{"compound": "NiO", "space_group": "R-3m", "method": "PBEsol+U", "average volume per atom [Å3/atom]": 8.6, "observed": "NiO (Fm-3m): volume 9.11 Å³/atom (diffraction)"}
{"compound": "Hf5Se", "space_group": "C2/m, monoclinic", "method": "r2SCAN", "average volume per atom [Å3/atom]": 21.0}
{"compound": "MgScGe2", "space_group": "P4/mmm", "method": "MS-B86bl", "average volume per atom [Å3/atom]": 18.5}
{"compound": "InPdPtZr", "space_group": "Imm2, orthorhombic", "method": "PBEsol", "average volume per atom [Å3/atom]": 17.6}
{"compound": "PbTi2Zn", "space_group": "P4/mmm, tetragonal", "method": "r2SCAN+rVV10", "average volume per atom [Å3/atom]": 17.5}
{"compound": "TaAu5", "space_group": "Amm2", "method": "PBEsol", "average volume per atom [Å3/atom]": 16.9}
{"compound": "In2Pd", "space_group": "I4/mcm, tetragonal", "system": "+1.6% biaxial strain in the (100) plane", "method": "PBEsol", "average volume per atom [Å3/atom]": 20.3}
{"compound": "Cu8Ru", "space_group": "I4/mmm, tetragonal", "system": "at 3 GPa", "method": "HSE06", "average volume per atom [Å3/atom]": 11.9}
{"compound": "BaBi2CaZn", "space_group": "Cmc21, orthorhombic", "method": "HISS", "average volume per atom [Å3/atom]": 33.4}
{"compound": "Ca4Au4BiSb3", "space_group": "P-43m", "method": "PBEsol", "average volume per atom [Å3/atom]": 25.5}
{"compound": "Al3InP3Sb", "space_group": "Pmm2, orthorhombic", "system": "+3% biaxial strain in the (001) plane", "method": "LDA", "average volume per atom [Å3/atom]": 23.6}
{"compound": "B2NSb", "space_group": "R3m, rhombohedral", "method": "HSE06", "average volume per atom [Å3/atom]": 11.9}
{"compound": "Bi2Te3 (bismuth(III) telluride)", "space_group": "C2/m, monoclinic", "method": "r2SCAN+D3(BJ)", "average volume per atom [Å3/atom]": 35.0, "observed": "Bi2Te3 (R-3m): volume 33.95 Å³/atom (diffraction)"}
{"compound": "Lu3S2Sb2Y", "space_group": "Cm, monoclinic", "method": "HSE06", "average volume per atom [Å3/atom]": 24.0}
{"compound": "Cs3O2S2Ta", "space_group": "Imm2, orthorhombic", "method": "PBEsol+U", "average volume per atom [Å3/atom]": 34.4}
{"compound": "KNa2PO3S", "space_group": "Cm", "method": "PBEsol", "average volume per atom [Å3/atom]": 16.4}